Simulation summary

- indium aluminum telluride (InAlTe<sub>2</sub>) (space group R3m, rhombohedral): BEEF-vdW electronic density of states near the Fermi level (within about 0.2 eV) 0.203 states/eV per atom, average Fermi velocity 5.510 10⁵ m/s
- palladium silver antimonide (Pd<sub>2</sub>AgSb) (space group Fm-3m, cubic): PET-MAD-S 1.6 (machine-learned potential) (remark: without LO-TO splitting) ω<sub>max</sub>(Γ) 145 cm-1
- LaTiO3 (space group R-3c): r²SCAN lattice constant a 5.606 Å, c-axis lattice parameter 13.49 Å
- TaV2N (space group C2/m): PET-OMat-S (machine-learned potential) (remark: without LO-TO splitting) ω<sub>max</sub>(Γ) 683 cm-1
- indium gallium phosphide (InGa<sub>4</sub>P<sub>5</sub>) (space group R3m, rhombohedral), (11-20)-oriented surface, 7.8 Å thin film: PBEsol ionization potential (IP) 5.35 eV
- magnesium vanadium oxide (MgV<sub>2</sub>O<sub>4</sub>) (space group R3m, rhombohedral): WC electronic density of states near the Fermi level (within about 0.4 eV) 0.491 states/eV per atom, spin polarization around the Fermi energy 92.79 %, highest spin magnetic moment among all atomic sites 1.915 μB [observed: MgV2O4 (tetragonally distorted spinel, I-4m2): ordered moment = 0.47 μB (for V, neutron diffraction)]
- BiIn<sub>2</sub>Sb<sub>3</sub>Te<sub>9</sub> (space group P1, triclinic), neutral Sb antisite on the In site (SbIn) (site 1 of 2), 30-site supercell, all Δμ = 0 relative to the elemental phases: SG4 (remark: doubtful: it includes the strain energy of another functional's geometry) ΔE<sub>f</sub> 0.20 eV
- chalcopyrite BeGeAs<sub>2</sub>, (110)-oriented surface, 3.8 Å thin film: TASK conduction band minimum below the vacuum level 4.10 eV
- CsAgTeS<sub>3</sub> (space group P2<sub>1</sub>/c, monoclinic), (001)-oriented surface, 8.2 Å thin film: LDA (remark: doubtful: it includes the strain energy of another functional's geometry) E<sub>surf</sub> 0.36 J m⁻²
- barium tin sulfide (Ba<sub>5</sub>SnS<sub>6</sub>) (space group C2/m, monoclinic): PBEsol formation energy -1.86 eV atom⁻¹
- Sr2RuNbO6 (space group Fm-3m), Fe substituting for Ru, 1 in 4: mBEEF electronic density of states near the Fermi level (within about 0.4 eV) 0.179 states/eV per atom, spin polarization around the Fermi energy -86.33 %, total magnetization of the cell 8 μB, highest spin magnetic moment among all atomic sites 4.084 μB
- Ba4Te3Se (space group Im-3m): HSE06 (remark: doubtful: the cell and its end members may not have kept one structure) ΔE<sub>mix</sub> vs. Pm-3m BaTe and Pm-3m BaSe 24.05 meV atom⁻¹
- zirconium palladium antimonide (ZrPd<sub>2</sub>Sb) (space group P6<sub>3</sub>/mmc, hexagonal), As at the Sb position (AsSb), sublattice concentration 1/8: PBEsol electronic density of states near the Fermi level (within about 0.4 eV) 0.558 states/eV per atom
- Ge4SeTe3 (space group Pmc21), Sb substituting for Ge (next to 1 Se), 12.5% Sb: HSE06 calculated energy gap between occupied and unoccupied states 0.000 eV
- K<sub>2</sub>HOCl (space group P2<sub>1</sub>/m, monoclinic): SevenNet-0 (machine-learned potential) B<sub>0</sub> 15 GPa
- cubic SrTiO3 (space group Pm-3m), Ir substituting for Ti, 1 in 8: MS0 total magnetization of the cell 1 μB, highest spin magnetic moment among all atomic sites 0.628 μB
- strontium silver copper antimonide (Sr<sub>2</sub>AgCu<sub>3</sub>Sb<sub>4</sub>) (space group P-4m2, tetragonal), neutral Cu antisite on the Sb site (CuSb) (site 3 of 3), 40 atoms per supercell: r2SCAN+D4+SOC electronic density of states near the Fermi level (within about 0.4 eV) 0.283 states/eV per atom
- SrTeO<sub>4</sub> (strontium tellurate) (space group P2/c, monoclinic): MACE-MPA-0 (machine-learned potential) cell volume per atom 15.1 A^3/atom [observed: SrTeO4 (Pbcn): volume = 15.40 Å³/atom (295 K, diffraction)]
- MgGa<sub>2</sub>Se<sub>2</sub>Te<sub>2</sub> (space group C2, monoclinic): PBEsol cell volume per atom 28.3 A^3/atom
- radium arsenide (RaAs<sub>3</sub>) (space group C2/m, monoclinic), Rb at the Ra position (RbRa), sublattice concentration 1/8: PBEsol energy of substitution 1.30 eV
- Na<sub>5</sub>WNO<sub>4</sub> (space group Cmc2<sub>1</sub>, orthorhombic), C at the N position (CN), sublattice concentration 1/4: PBEsol total magnetization of the cell 1 μB, highest spin magnetic moment among all atomic sites 0.385 μB
- MgScRhPd, (110) film, about 11 Å thick, with Ag for the outermost Mg: PBEsol E<sub>vac</sub> − E<sub>F</sub> 4.21 eV
- barium scandium iron oxide (Ba<sub>3</sub>ScFe<sub>2</sub>O<sub>9</sub>) (space group P-3m1, trigonal), neutral Ba vacancy (VBa) (site 1 of 2), 30 atoms per supercell: PBEsol electronic density of states near the Fermi level (within about 0.4 eV) 0.269 states/eV per atom, spin polarization around the Fermi energy -51.47 %, total magnetization of the cell 12.01 μB, highest spin magnetic moment among all atomic sites 2.120 μB
- TiNb5Mo6 (space group Immm), (001) surface, 20.3 Å film: vdW-DF3-opt2 electronic density of states near the Fermi level (within about 0.2 eV) 0.868 states/eV per atom
- lanthanum palladium antimonide (LaPdSb<sub>2</sub>) (space group P4/nmm, tetragonal), (100)-oriented surface, 6.7 Å thin film: HSEsol calculated bandgap 0.00 eV
- ferroelectric lithium metaniobate (space group R3c, rhombohedral), Gd at the Nb position (GdNb), sublattice concentration 1/8: HSE06 total magnetization of the cell 5 μB, highest spin magnetic moment among all atomic sites 6.832 μB
- Ti-Fe-Pt compound TiFePt<sub>2</sub> (space group I4/mmm, tetragonal), (100)-oriented surface, 7.7 Å thin film: PBEsol+DMFT largest lasting magnetic moment of any d shell in the paramagnetic regime 2.795 μB, maximum instantaneous local moment of a d shell 2.917 μB
- rubidium gold carbide (RbAuC<sub>2</sub>) (space group P4/mmm, tetragonal), (110)-oriented surface, 15.8 Å thin film: r²SCAN E<sub>surf</sub> 0.16 J m⁻²
- Pd-Au compound PdAu<sub>7</sub> (space group Fm-3m, cubic), Ag at the Au position (AgAu) (next to 12 Au), dopant: Ag, 3.57%: r²SCAN lattice constant a 8.184 Å, ⟨d⟩ from the doped site to its 12 NNs 2.887 Å, lattice volume change on a per-atom basis -0.212 %
- Sr-Ag-Cu compound SrAgCu, (11-20) film, thickness t ≈ 11 Å: PBEsol (remark: doubtful) electronic density of states near the Fermi level (within about 0.2 eV) 0.406 states/eV per atom
- Zr<sub>5</sub>P<sub>2</sub>S<sub>4</sub> (space group R-3m, rhombohedral), As at the P position (AsP), sublattice concentration 1/6: r2SCAN+D3(BJ) electronic density of states near the Fermi level (within about 0.4 eV) 0.346 states/eV per atom
- Sn<sub>3</sub>Ge<sub>2</sub>Si<sub>7</sub> (space group Pm, monoclinic), As at the Ge position (AsGe) (next to 3 Si and 1 Sn), sublattice concentration 1/8: HSE06 calculated largest gap near E<sub>F</sub> 0.689 eV, calculated energy gap between occupied and unoccupied states 0.000 eV